DFT-PBE gives Ti2Nb3VN6 (titanium niobium vanadium nitride) in #8 a lattice constant a of 9.737 Å, a lattice constant b of 4.314 Å, a lattice constant c of 6.093 Å, a density of 6.970 g/cm³, a mean distance to the nearest neighbour of 2.100 Å and a β of the conventional cell of 108.5 °.

DFT-PBEsol predicts that MgGeN2 in #160 (at 15 GPa) has a lattice constant a of 3.110 Å, a lattice constant c of 15.79 Å, a density of 4.705 g/cm³, a mean distance to the nearest neighbour of 1.844 Å and a change in volume of -8.352 %. When MgGeN2 (Pna21) at ambient pressure is measured, the density is 4.41 g/cm³ (X-ray density, X-ray powder diffraction).

DFT-PBE gives Ba2HfTiO6 in Pmm2 (at 3 GPa) a lattice constant a of 4.103 Å, a lattice constant b of 8.113 Å, a lattice constant c of 4.158 Å, a density of 7.162 g/cm³, a mean distance to the nearest neighbour of 2.141 Å and a mean distance from the Hf site to its 6 nearest neighbours of 2.081 Å.

DFT-r2SCAN predicts that IrPtNi2Si4 (iridium platinum nickel silicide) in #6 (+0.5% uniaxial strain along [001]) has a lattice constant a of 5.285 Å, a lattice constant b of 3.472 Å, a lattice constant c of 5.863 Å, a density of 9.523 g/cm³, a mean distance to the nearest neighbour of 2.351 Å and a shortest distance from Ir to its first shell of neighbours of 2.324 Å.

DFT-PBE gives CsRbCd2F6 (cesium rubidium cadmium fluoride) in #225 (+1% uniaxial strain along [111]) a lattice constant a of 9.075 Å, a density of 4.952 g/cm³, a mean distance to the nearest neighbour of 2.454 Å, a shortest distance from F to its first shell of neighbours of 2.269 Å, a longest distance from F to its first shell of neighbours of 2.269 Å and a mean transverse strain of -0.343 %.

DFT-r2SCAN gives TiMoN2 (titanium molybdenum nitride) in #9 (+0.75% biaxial strain in the (100) plane) a lattice constant a of 5.704 Å, a lattice constant b of 10.10 Å, a lattice constant c of 5.553 Å, a density of 7.135 g/cm³, a mean distance to the nearest neighbour of 2.141 Å and a shortest distance from N to its first shell of neighbours of 2.118 Å.

DFT-PBEsol gives a 2D slab of ZrPtS4 (zirconium platinum sulfide) (-2% uniaxial strain in its plane, at right angles to a shortest lattice vector) a lattice constant a of 3.596 Å, a lattice constant b of 5.700 Å, a mean distance to the nearest neighbour of 2.434 Å, a height between the outermost atoms of 3.036 Å, a shortest distance from Zr to its first shell of neighbours of 2.541 Å and a longest distance from Zr to its first shell of neighbours of 2.543 Å.

PBE+D3(BJ) gives NiO2 (nickel oxide) in #87 a lattice constant a of 9.491 Å, a lattice constant c of 2.847 Å, a density of 4.699 g/cm³, a mean distance to the nearest neighbour of 1.859 Å and a shortest distance from Ni to another atom of 1.841 Å.

DFT-PBE predicts that Mg2ZnO3 (magnesium zinc oxide) in #12 (-0.75% biaxial strain in the (001) plane) has a lattice constant a of 13.08 Å, a lattice constant b of 3.008 Å, a lattice constant c of 6.072 Å, a density of 4.629 g/cm³, a mean distance to the nearest neighbour of 2.115 Å and a shortest distance from O to its first shell of neighbours of 2.107 Å.

PBE+D3(BJ) predicts that InGa7Se8 in P3m1 (-3% biaxial strain in the (0001) plane) has a lattice constant a of 3.693 Å, a lattice constant c of 32.52 Å, a density of 5.338 g/cm³, a mean distance to the nearest neighbour of 2.468 Å, a shortest distance from Se to its first shell of neighbours of 2.453 Å and a longest distance from Se to its first shell of neighbours of 2.594 Å.

DFT-PBEsol gives TbTe2 (terbium telluride) in #129 (+2.25% biaxial strain in the (001) plane) a lattice constant a of 4.458 Å, a lattice constant c of 8.772 Å, a density of 7.890 g/cm³, a mean distance to the nearest neighbour of 3.143 Å, a shortest distance from Te to its first shell of neighbours of 3.138 Å and a longest distance from Te to its first shell of neighbours of 3.286 Å.

DFT-PBEsol predicts that HfZrNb2N4 in P2/m (+1.6% biaxial strain in the (001) plane) has a lattice constant a of 5.524 Å, a lattice constant b of 3.201 Å, a lattice constant c of 5.394 Å, a density of 9.486 g/cm³, a mean distance to the nearest neighbour of 2.229 Å and a shortest distance from Hf to its first shell of neighbours of 2.220 Å.

DFT-PBEsol predicts that BeHgZn2Te4 in C2 (+1.6% biaxial strain in the (001) plane) has a lattice constant a of 8.685 Å, a lattice constant b of 24.83 Å, a lattice constant c of 6.057 Å, a density of 6.201 g/cm³, a mean distance to the nearest neighbour of 2.606 Å and a shortest distance from Hg to its first shell of neighbours of 2.791 Å.

DFT-PBE predicts that CoPdF4 (cobalt palladium fluoride) in #65 (+0.5% biaxial strain in the (001) plane) has a lattice constant a of 7.017 Å, a lattice constant b of 7.066 Å, a lattice constant c of 3.224 Å, a density of 5.014 g/cm³, a mean distance to the nearest neighbour of 2.023 Å and a shortest distance from F to its first shell of neighbours of 1.920 Å.

DFT-PBEsol gives the La-Co compound La2Co3 in #64 (+2% biaxial strain in the (001) plane) a lattice constant a of 4.786 Å, a lattice constant b of 10.33 Å, a lattice constant c of 7.380 Å, a density of 8.276 g/cm³, a mean distance to the nearest neighbour of 2.567 Å and a shortest distance from La to its first shell of neighbours of 2.826 Å. Measurements on La2Co3 (Cmce) find a = 4.853, b = 10.35, c = 7.801 Å (diffraction, on the paper's own axes).

DFT-PBEsol gives BaYCuCoO5 in #99 a lattice constant a of 3.811 Å, a lattice constant c of 7.419 Å, a density of 6.608 g/cm³, a mean distance to the nearest neighbour of 2.038 Å, a shortest distance from Cu to its first shell of neighbours of 1.922 Å and a longest distance from Cu to its first shell of neighbours of 1.922 Å.

PBE+U gives Sr3CrNiO6 (strontium chromium nickel oxide) in #167 a lattice constant a of 9.703 Å and a lattice constant c of 10.90 Å.

DFT-PBEsol predicts that ordered GeTe0.25Se0.75 in #160 (+2.4% uniaxial strain along [0001]) has a lattice constant a of 7.938 Å, a lattice constant c of 10.32 Å, a density of 5.794 g/cm³, a mean distance to the nearest neighbour of 2.667 Å, a shortest distance from Ge to its first shell of neighbours of 2.645 Å and a longest distance from Ge to its first shell of neighbours of 3.105 Å.

DFT-PBEsol predicts that ordered SnS0.2Se0.8 in #166 (+1% biaxial strain in the (0001) plane) has a lattice constant a of 4.220 Å, a lattice constant c of 50.56 Å, a density of 6.016 g/cm³, a mean distance to the nearest neighbour of 2.954 Å, a shortest distance from Sn to its first shell of neighbours of 2.898 Å and a longest distance from Sn to its first shell of neighbours of 2.980 Å.

DFT-PBEsol gives GeSi5 in C2/m (-2% uniaxial strain along [010]) a lattice constant a of 20.22 Å, a lattice constant b of 3.801 Å, a lattice constant c of 6.739 Å, a density of 2.903 g/cm³, a mean distance to the nearest neighbour of 2.351 Å and a shortest distance from Si to its first shell of neighbours of 2.341 Å.

DFT-PBE predicts that the Cr-Co-Ga compound Cr2CoGa in #225 (at 3 GPa) has a lattice constant a of 5.874 Å, a density of 7.625 g/cm³, a mean distance to the nearest neighbour of 2.543 Å, a shortest distance from Co to its first shell of neighbours of 2.543 Å, a longest distance from Co to its first shell of neighbours of 2.543 Å and a change in volume of -1.817 %.

DFT-PBEsol gives TaSiC2 in #160 a lattice constant a of 3.190 Å, a lattice constant c of 16.57 Å, a density of 7.950 g/cm³ and a mean distance to the nearest neighbour of 1.956 Å.

DFT-r2SCAN gives the Ir-Ag-Cu-In compound IrAgCuIn in #47 (-2.25% biaxial strain in the (001) plane) a lattice constant a of 3.747 Å, a lattice constant b of 3.847 Å, a lattice constant c of 4.269 Å, a density of 12.91 g/cm³, a mean distance to the nearest neighbour of 2.685 Å and a shortest distance from Ir to its first shell of neighbours of 2.685 Å.

r2SCAN+D3(BJ) predicts that SiH in #164 (-1% biaxial strain in the (0001) plane) has a lattice constant a of 3.822 Å, a density of 1.531 g/cm³, a mean distance to the nearest neighbour of 1.487 Å, a shortest distance from H to its first shell of neighbours of 1.487 Å, a longest distance from H to its first shell of neighbours of 1.487 Å and a strain normal to the (0001) plane of 0.929 %. Measurements on unstrained SiH (P-3m1) find a = 3.83, c = 5.4 Å (diffraction).

DFT-PBE predicts that Ga2Al2P3As in Cm has a lattice constant a of 14.59 Å, a lattice constant b of 3.924 Å, a lattice constant c of 6.795 Å, a density of 3.484 g/cm³, a mean distance to the nearest neighbour of 2.395 Å and a β of the conventional cell of 117.7 °.

r2SCAN+D3(BJ) gives SnZnO2 (tin zinc oxide) in #99 (at 2 GPa) a lattice constant a of 3.841 Å, a lattice constant c of 11.89 Å, a density of 6.134 g/cm³, a mean distance to the nearest neighbour of 2.079 Å, a shortest distance from Sn to its first shell of neighbours of 2.206 Å and a longest distance from Sn to its first shell of neighbours of 2.240 Å.

DFT-r2SCAN gives In2Ga3Sb5 in Imm2 (-3.6% uniaxial strain along [100]) a lattice constant a of 4.296 Å, a lattice constant b of 22.36 Å, a lattice constant c of 6.389 Å, a density of 5.667 g/cm³, a mean distance to the nearest neighbour of 2.679 Å and a shortest distance from Ga to its first shell of neighbours of 2.651 Å.

PBE+U gives Cs2InFeF6 (cesium indium iron fluoride) in #225 a lattice constant a of 9.311 Å.

DFT-PBEsol predicts that HfTi2ZrO8 in Pmm2 has a lattice constant a of 3.875 Å, a lattice constant b of 3.889 Å, a lattice constant c of 10.08 Å, a density of 5.391 g/cm³, a mean distance to the nearest neighbour of 1.980 Å and a shortest distance from Hf to its first shell of neighbours of 2.010 Å.

DFT-PBE predicts that CaMgF4 (calcium magnesium fluoride) in #65 (+1.2% uniaxial strain along [100]) has a lattice constant a of 7.062 Å, a lattice constant b of 7.129 Å, a lattice constant c of 3.306 Å, a density of 2.801 g/cm³, a mean distance to the nearest neighbour of 2.071 Å and a shortest distance from Ca to its first shell of neighbours of 2.255 Å.

DFT-PBEsol predicts that Zn5S3Se2 in R3m (at 3 GPa) has a lattice constant a of 3.812 Å, a lattice constant c of 46.88 Å, a density of 4.905 g/cm³, a mean distance to the nearest neighbour of 2.311 Å, a shortest distance from S to its first shell of neighbours of 2.283 Å and a longest distance from S to its first shell of neighbours of 2.315 Å.

rev-vdW-DF2 predicts that GeSi5C5Sn in #156 (+2.4% biaxial strain in the (0001) plane) has a lattice constant a of 3.164 Å, a lattice constant c of 18.80 Å, a density of 3.990 g/cm³, a mean distance to the nearest neighbour of 1.992 Å, a shortest distance from Ge to its first shell of neighbours of 2.501 Å and a longest distance from Ge to its first shell of neighbours of 2.501 Å.